According to r2SCAN, Pt4Pd2Si3 in Amm2 ([010]–[100] shear strain: +2.25%) has a density of states within about 0.2 eV of the Fermi level of 0.218 states/eV per atom.
According to LDA, ordered GaP0.25As0.75 in R3m has a formation energy of -0.34 eV per atom.
According to LDA, Se in C2/m (remark: doubtful: it includes the strain energy of another functional's geometry) has an energy relative to the P3121 structure of 73.01 meV/atom.
At the r2SCAN+rVV10 level, AlI in C2/m shows a density of states within about 0.4 eV of the Fermi level of 0.262 states/eV per atom.
According to GLLB-SC, wurtzite GaN has a hole mass (harmonic mean over directions) of 0.400 m_e. In experiments on it, the hole mass is 0.6 m_e (hexagonal, 298 K).
According to PBE0@PBE, ordered Hf0.75Zr0.25O2 in P-4m2 (+2.4% (001) biaxial strain, out-of-plane dimension fixed) has a calculated band gap of 6.70 eV.
At the RPBE level, NbP in P63/mmc (initialized in the NiAs-type phase) shows a density of states within about 0.2 eV of the Fermi level of 0.440 states/eV per atom and an energy relative to the I41md structure of 51.60 meV/atom.
According to LDA (VWN), Zr2CO in P63/mmc has a density of states within about 0.2 eV of the Fermi level of 0.258 states/eV per atom.
According to GFN1-xTB (tight binding), Ge2Si3C5 in P3m1 (+3% biaxial strain in the (0001) plane) has an energy relative to the unstrained cell of 27.80 meV/atom and a mean in-plane stress, positive in tension of 12.04 GPa.
At the mBJ level, Pb3HfTi2O9 in Cmmm (remark: doubtful) shows an electron effective mass of 1.19 electron masses.
According to GFN1-xTB (tight binding), Pd in Fm-3m has a volume of 15.8 Å³ per atom. In experiments on it, the volume is 14.71 Å³/atom (diffraction).
According to PBE+D3(BJ), In8Te3Se3S2 in Pm (under biaxial strain of +1% in the (001) plane) has an energy relative to the unstrained cell of 1.284 meV/atom and a mean in-plane stress, positive in tension of 0.631 GPa.
At the PET-MAD-S 1.6 (machine-learned potential) level, Hf3Zr4C2N5 in I4mm (under biaxial strain of +0.8% in the (001) plane) shows an energy relative to the unstrained cell of 2.521 meV/atom and a mean in-plane stress, positive in tension of 4.079 GPa.
At the HSE06@PBE level, β-Ga2O3 (under biaxial strain of +1.2% in the (001) plane) shows a calculated band gap of 3.83 eV. In experiments on unstrained Ga2O3 (monoclinic, C2/m), the band gap is 4.9 eV.
At the PBEsol level, Li4CaCdSi2 in R-3m shows a density of states within about 0.2 eV of the Fermi level of 0.189 states/eV per atom, a shear modulus (Hill average) of 17.64 GPa, a Young's modulus (Hill average) of 46.70 GPa, an elastic constant C11 of 102.0 GPa, an elastic constant C12 of 18.72 GPa and an elastic constant C13 of 18.98 GPa.
At the PBEsol level, SrTiO3 in Amm2 (remark: without LO-TO splitting) shows a highest zone-center phonon of 543 cm⁻¹. Experiment gives SrTiO3 (cubic perovskite, Pm-3m) a highest zone-centre phonon of 544 cm⁻¹ (single crystal, 300 K, infrared ellipsometry).